Formula & Symmetry & System & experiment & Theory & Result \\
\hline
hexagonal HfZr5N6 & P-6m2 & - & - & optB88-vdW & DOS near EF (about ±0.4 eV) 0.274 states/eV per atom \\
orthorhombic Ag2Ti2SiGe & Pmn21 & (1 0 0) facet, 5.7 Å thin film & - & DFT-r2SCAN & DOS near EF (about ±0.2 eV) 0.648 states/eV per atom \\
orthorhombic Ga5AsSb4 & Imm2 & - & - & SevenNet-0 (machine-learned potential) & lowest optical phonon frequency at Γ (imaginary shown as negative) 43.68 cm-1 \\
rock salt indium(III) phosphide & - & (0 0 1) facet, 8.2 Å thin film & - & LDA (VWN) & DOS near EF (about ±0.2 eV) 0.577 states/eV per atom \\
rhombohedral bismuth iodide & - & two-dimensional structure, 1 layer thick & bulk BiI3 (R-3): smallest direct gap 1.96 eV (single crystal, spectroscopic ellipsometry) & DFT-HSE06 & calculated minimum direct band gap 3.532 eV \\
rhombohedral tungsten disulphide & - & two-dimensional structure, 3-layer & WS2 (R3m): optical gap 1.95 eV (film, 1 layer, 295 K, micro-photoluminescence peak) & DFT-PBE & calculated Eg 1.23 eV \\
Na3As-type sodium antimonide & - & - & volume 29.48 Å³/atom (diffraction) & DFT-PBE & volume per atom 29.7 A^3/atom \\
CuPt-ordered Ga2PAs & R3m & - & Ga2PAs (alloy, F-43m): band gap 2.0 eV (300 K) & PW91 & calculated widest band gap in the vicinity of the Fermi level 0.807 eV; calculated HOMO-LUMO gap 0.807 eV \\
CuAl2-type Zr2Ni & - & (1 0 1) facet, 6.1 Å thin film & - & DFT-r2SCAN & DOS near EF (about ±0.2 eV) 1.112 states/eV per atom \\
rhombohedral InSbSe3 & R3m & two-dimensional structure, 1 layer thick & - & PET-OMAD-S+D3(BJ) (machine-learned potential) & E_form -0.26 eV atom⁻¹ \\
monoclinic HgPSe3 & C2/c & two-dimensional structure, 1 layer thick & - & r2SCAN+D3(BJ) & E_vac − E_VBM 5.97 eV \\
monoclinic SnSi4Ge11 & Pm & - & - & DFT-r2SCAN & enthalpy of mixing ΔH_mix from the Pm end members Sn5Ge11 and Si5Ge11 11.77 meV per atom \\